DFT results

Formula & Space group & Method & Remark & Volume [Å³ per atom] & observed \\
\hline
Ag5Pt & Pmmm & r²SCAN & - & 16.8 & - \\
Ta$_{2}$Mo & P4/mmm, No. 123 & optB88-vdW & - & 17.3 & - \\
Co2LiSn & Fm-3m & HSE06 & doubtful: a missing or small moment may come from starting with too little spin, or none & 12.5 & - \\
NaYO$_{2}$ & P6$_{3}$/mmc, No. 194 & r2SCAN+rVV10+SOC & - & 13.9 & NaYO2 (C2/c): volume = 13.62 Å³/atom (diffraction) \\